Compound & Space group & System & Functional & Volume [Å³ per atom] & experimental value \\
\hline
Au4In3Sn3Sb2 & R3m & - & HSE06 & 25 & - \\
Au1 Lu1 O2 & #166 & - & TM & 16 & - \\
ordered Mg$_{0.5}$Cd$_{0.5}$Se & #156 & - & LDA & 27 & - \\
Cu2 Ga3 Ti3 & #189 & - & PBEsol & 15 & - \\
Ir1 O8 Ti2 W1 & #35 & at 5 GPa & PBEsol & 10 & - \\
Nb2 Si3 Ti2 & #166 & - & MACE-MPA-0 (machine-learned potential) & 17 & - \\
Cd2 Mg1 S2 Se1 & #44 & - & PBEsol & 25 & - \\
Nb1 Ni7 & #225 & - & MACE-MPA-0 (machine-learned potential) & 12 & - \\
SnSSe & I212121 & - & r2SCAN & 31 & - \\
MgAl10O16 & R3m & -1.6% uniaxial strain along [1-100] & PET-OMAD-S (machine-learned potential) & 9 & - \\
Ca1 Mg1 Pd2 Si2 & #164 & +0.5% uniaxial strain along [11-20] & PBEsol & 18 & - \\
Ag1 O2 Rb5 Se1 & #123 & - & r2SCAN & 33 & - \\
MgCu2I4 & I-42m & - & GFN1-xTB (tight binding) & 33 & - \\
Al1 F6 K2 & #164 & - & WC & 14 & - \\
Ba1 O3 Zn2 & #71 & - & SevenNet-0 (machine-learned potential) & 14 & - \\
Hf1 Pt2 Se8 V1 & #10 & spins alternating (001) planes & r2SCAN+D3(BJ) & 22 & - \\
ordered In$_{0.2}$Al$_{0.8}$Sb$_{0.4}$As$_{0.6}$ & #119 & - & r2SCAN+SOC & 26 & - \\
Au5Al & P4/mmm & - & SevenNet-l3i5 (machine-learned potential) & 18 & - \\
Ba1 O5 Ti2 & #62 & -0.75% biaxial strain in the (100) plane & MACE-MPA-0 (machine-learned potential) & 15 & unstrained Ba1 O5 Ti2 (C2): volume 12.70 Å³/atom (293 K, diffraction) \\
Al1 In1 N1 Sb1 & #26 & - & PET-OMAD-S (machine-learned potential) & 20 & - \\
Ce1 Fe1 Si1 & #129 & +0.75% biaxial strain in the (001) plane & PET-OMat-S (machine-learned potential) & 18 & - \\
Al5 As3 In1 P3 & #156 & - & PBEsol+D3(BJ) & 22 & - \\
Hf2WAl2Ga & C2/m & - & PBEsol & 17 & - \\
Ag1 Au4 Ba2 Sb3 & #115 & +2.25% uniaxial strain along [110] & MACE-MPA-0 (machine-learned potential) & 27 & - \\